According to LDA, MgSSe$_{5}$Zn$_{5}$ [Cm] has a calculated largest energy gap near the Fermi level of 1.306 eV and a calculated E$_{gap}$ (HOMO-LUMO) of 1.306 eV.
According to DD-r²SCANH, orthorhombic MgSiN2 [Pna21] has a calculated largest energy gap near the Fermi level of 6.652 eV and a calculated E$_{gap}$ (HOMO-LUMO) of 6.652 eV. Experimentally, MgSiN2 (Pna21) has a band gap of 5.6 eV (wurtzite-type superstructure, orthorhombic, powder, X-ray absorption and emission spectroscopy).
At the HISS level, a platinum-on-indium substitution in wolframite indium tantalate (dopant: Pt, 12.5%) shows a calculated largest energy gap near the Fermi level of 2.931 eV, a calculated E$_{gap}$ (HOMO-LUMO) of 2.931 eV, a total spin moment m$_{s}$ of the cell of 1 Bohr magnetons and a highest spin magnetic moment among all atomic sites of 0.633 Bohr magnetons.
According to MS0, a tungsten-on-titanium substitution in β-aluminum titanate (substituted fraction x = 1/6) has a calculated largest energy gap near the Fermi level of 3.147 eV and a calculated E$_{gap}$ (HOMO-LUMO) of 0.434 eV.
According to GGA-PBEsol, Se substituting for O in LiNbO2 [P63/mmc] (2.78% Se) (remark: doubtful: the cell isn't fully relaxed) has a calculated largest energy gap near the Fermi level of 1.588 eV and a calculated E$_{gap}$ (HOMO-LUMO) of 1.588 eV.
At the HSE level, a neutral magnesium-site vacancy in NiAs-type magnesium selenide (36-site supercell) (remark: doubtful: the moment doesn't fit the electron count, so bands are partly filled on this k-mesh) shows a calculated largest energy gap near the Fermi level of 2.988 eV, a calculated E$_{gap}$ (HOMO-LUMO) of 0.000 eV, a total spin moment m$_{s}$ of the cell of 1.5 Bohr magnetons and a highest spin magnetic moment among all atomic sites of 0.147 Bohr magnetons. Measurements on undoped MgSe (zinc blende, F-43m) find a band gap of 4.05 eV (300 K).
At the PBE0@PBE level, Cd$_{5}$STe$_{4}$ [Cm] shows a calculated largest energy gap near the Fermi level of 1.668 eV and a calculated E$_{gap}$ (HOMO-LUMO) of 1.668 eV.
At the rVV10 level, Ta substituting for Ti in ZrTiSnS6 [P3m1] (1 in 4) (remark: doubtful) shows a calculated largest energy gap near the Fermi level of 0.354 eV.
At the OFR2 level, a cesium-on-barium substitution (site 1 of 2) in barium bromide [P31m] (substituted fraction x = 1/9) shows a calculated largest energy gap near the Fermi level of 3.979 eV and a calculated E$_{gap}$ (HOMO-LUMO) of 0.000 eV.
At the r²SCAN0 level, a neutral S vacancy (next to 6 Pb) in MgPb3S4 [R-3m] (32-atom cell) shows a calculated largest energy gap near the Fermi level of 1.446 eV and a calculated E$_{gap}$ (HOMO-LUMO) of 1.446 eV.
At the PBE0 level, a platinum-on-zinc substitution in IGZO [R3m] (substituted fraction x = 1/4) shows a calculated largest energy gap near the Fermi level of 1.984 eV and a calculated E$_{gap}$ (HOMO-LUMO) of 1.984 eV. Experimentally, undoped InGaZnO4 (phase not stated) has a band gap of 3.4 eV.
At the GGA-PBEsol level, an indium-on-zinc substitution (site 3 of 6) in Mg$_{2}$S$_{7}$SeZn$_{6}$ [P3m1] (substituted fraction x = 1/18) (remark: doubtful: the moment doesn't fit the electron count, so bands are partly filled on this k-mesh) shows a calculated largest energy gap near the Fermi level of 1.394 eV and a calculated E$_{gap}$ (HOMO-LUMO) of 0.000 eV.
At the PBE0 level, a neutral antimony-on-arsenic antisite in Al$_{4}$AsSb$_{3}$ [P3m1] (72-site supercell) shows a calculated largest energy gap near the Fermi level of 1.818 eV and a calculated E$_{gap}$ (HOMO-LUMO) of 1.818 eV.
According to TASK, BaMnO$_{4}$Sr [I4mm] has a calculated largest energy gap near the Fermi level of 0.696 eV and a calculated E$_{gap}$ (HOMO-LUMO) of 0.696 eV.
According to GW (G0W0@r²SCAN), CFKMnO$_{3}$ [P$\bar{6}$c2] (remark: not the ground state) has a calculated largest energy gap near the Fermi level of 5.163 eV and a calculated E$_{gap}$ (HOMO-LUMO) of 5.163 eV.
At the HSE level, a neutral fluorine-site vacancy (site 1 of 3) in sodium aluminum fluoride [P2$_{1}$/c] (40-site supercell) shows a calculated largest energy gap near the Fermi level of 6.374 eV, a calculated E$_{gap}$ (HOMO-LUMO) of 1.879 eV, a total spin moment m$_{s}$ of the cell of 1 Bohr magnetons and a highest spin magnetic moment among all atomic sites of 0.057 Bohr magnetons.